Simulation summary

Q: What does BLYP+D3(BJ) give for AlIn3P3As [Aem2, no. 39]?
A: The mean atomic volume is 25.2 A^3/atom.

Q: What does DFT-PBEsol give for HgCd2Mg2TeSe4 [C2, no. 5]?
A: The mean atomic volume is 28.7 A^3/atom.

Task: estimate the PET-OMat-S (machine-learned potential) result for ordered Al0.5Ga0.5N [P3m1, no. 156].
Answer: mean atomic volume 11.2 A^3/atom

Q: What does vdW-DF-cx give for GaCuI2Br2 [C2/m, no. 12]?
A: The mean atomic volume is 27.9 A^3/atom.

Task: estimate the DFT-PBEsol result for Al4PAsSb2 [Pm].
Answer: mean atomic volume 25.2 A^3/atom

Task: estimate the MACE-MPA-0 (machine-learned potential) result for ZrHfTi2Cr2N6 [C2, no. 5].
Answer: mean atomic volume 10.1 A^3/atom

Q: What does SevenNet-l3i5 (machine-learned potential) give for SnTiBa2O6 [P4/mmm, no. 123]?
A: The mean atomic volume is 13.9 A^3/atom.

Q: What does MACE-MPA-0 (machine-learned potential) give for CsCl-type cesium iodide [Pm-3m, no. 221]?
A: The mean atomic volume is 51.2 A^3/atom.
Experiment gives it a volume of 47.62 Å³/atom (diffraction).

Task: estimate the PET-OMat-S (machine-learned potential) result for CsRbMg2Br3I3 [P-6m2].
Answer: mean atomic volume 39.5 A^3/atom

Task: estimate the r2SCAN+D3(BJ) result for BiAsSb2S6 [Cm, no. 8].
Answer: mean atomic volume 24.9 A^3/atom

Task: estimate the optB88-vdW result for Ga4PN3 [P-43m, no. 215].
Answer: mean atomic volume 14.1 A^3/atom

Q: What does DFT (LDA) give for MoSrBaO4 [I4mm, no. 107]?
A: The mean atomic volume is 14.2 A^3/atom.

Q: What does PET-OMat-S (machine-learned potential) give for Fe2KAs2 [I4/mmm, no. 139]?
A: The mean atomic volume is 20.0 A^3/atom.

Task: estimate the MACE-MPA-0 (machine-learned potential) result for RuTiO4 [Cmmm, no. 65].
Answer: mean atomic volume 10.9 A^3/atom

Task: estimate the PET-MAD-S 1.6+D3(BJ) (machine-learned potential) result for rutile zinc fluoride [P4_2/mnm, no. 136].
Answer: mean atomic volume 11.4 A^3/atom
Experimentally, it has a volume of 11.55 Å³/atom (diffraction).

Task: estimate the PBE+D3(BJ) result for ScSbTe3 [P2/m].
Answer: mean atomic volume 30.2 A^3/atom

Q: What does GFN1-xTB (tight binding) give for ordered AlAs0.5P0.5 [P-4m2, no. 115]?
A: The mean atomic volume is 21.4 A^3/atom.

Task: estimate the DFT-PBEsol result for gamma-CuTi.
Answer: mean atomic volume 13.9 A^3/atom
Experimentally, CuTi (P4/nmm) has a volume of 14.22 Å³/atom (diffraction).

Task: estimate the DFT-r2SCAN result for cadmium diphosphide [I4_122, no. 98].
Answer: mean atomic volume 22.4 A^3/atom
In experiments on CdP2 (Pna21), the volume is 23.07 Å³/atom (diffraction).

Task: estimate the SevenNet-0 (machine-learned potential) result for Sn2CuAu [P-3m1, no. 164].
Answer: mean atomic volume 21.3 A^3/atom

Q: What does PBE+D3 give for Bi4Se2S3Te [Cm]?
A: The mean atomic volume is 28.5 A^3/atom.

Task: estimate the PW91 result for Zr2NC [R-3m, no. 166].
Answer: mean atomic volume 12.7 A^3/atom

Q: What does SevenNet-0 (machine-learned potential) give for orthorhombic magnesium germanium nitride [Pna2_1, no. 33]?
A: The mean atomic volume is 12.1 A^3/atom.

Q: What does DFT-r2SCAN give for clausthalite (lead selenide)?
A: The mean atomic volume is 29.5 A^3/atom.
Experimentally, it has a volume of 28.71 Å³/atom (diffraction).